{"compound": "orthorhombic lanthanum niobate", "space_group": "Cmc2_1, orthorhombic", "method": "DD-r2SCANH with spin-orbit coupling", "calculated band gap [eV]": 5.07, "observed": "LaNbO4 (monoclinic fergusonite, C2/c): band gap 4.35 eV (powder, UV-vis diffuse reflectance)"}
{"compound": "tetragonal Ca8GeSb", "space_group": "P4mm, tetragonal", "system": "(103) slab", "method": "r2SCAN+rVV10", "surface energy [J/m2]": 0.64}
{"compound": "L12 Cu3Au", "space_group": "Pm-3m, cubic", "method": "DFT (r2SCAN)", "volume [Å³/atom]": 13.0, "observed": "volume 13.08 Å³/atom (diffraction)"}
{"compound": "PbBi4Nb2O11Te", "space_group": "Pmc21", "method": "DFT (r2SCAN)", "bulk modulus [GPa]": 58}
{"compound": "Zr8Tc", "space_group": "C2/m", "system": "(11-3) surface", "method": "DFT (r2SCAN)", "work function [eV]": 3.89}
{"compound": "tetragonal HoCo2B2", "space_group": "I4/mmm, tetragonal", "method": "DFT (r2SCAN)", "phonon-limited resistivity at 300 K [μΩ cm]": 12.2}
{"compound": "monoclinic TlPb2InSe4", "space_group": "C2/m, monoclinic", "method": "r2SCAN, of the electrons alone, at long wavelengths", "birefringence": 0.312, "refractive index": 3.410}
{"compound": "Ni11O12", "space_group": "P-3m1", "method": "DFT (r2SCAN)", "largest atomic moment [μB]": 1.59, "magnetisation [T]": 0.00, "size of the spin polarisation at Fermi level [%]": 0.00, "lead of parallel spins over the best other order [meV per magnetic atom]": -98}
{"compound": "orthorhombic Cu14GaGe", "space_group": "Amm2, orthorhombic", "method": "DFT (r2SCAN)", "product of λ and the phonons' mean square energy in r2SCAN [meV²]": 80, "logarithmic mean energy of the phonons that couple in r2SCAN [meV]": 14.3}
{"compound": "cubic K2IrTaO6", "space_group": "Fm-3m, cubic", "system": "(211) slab", "method": "DFT (r2SCAN)", "work function [eV]": 4.99}
{"compound": "cubic boron nitride", "system": "temperature: 620, grain: 20", "method": "DFT (r2SCAN)", "lattice thermal conductivity along c at 620 K by the Boltzmann equation in r2SCAN [W/(m K)]": 417.34}
{"compound": "monoclinic Ga6GeAs4Se5", "space_group": "C2, monoclinic", "method": "r2SCAN+rVV10", "formation energy [eV/atom]": -0.47}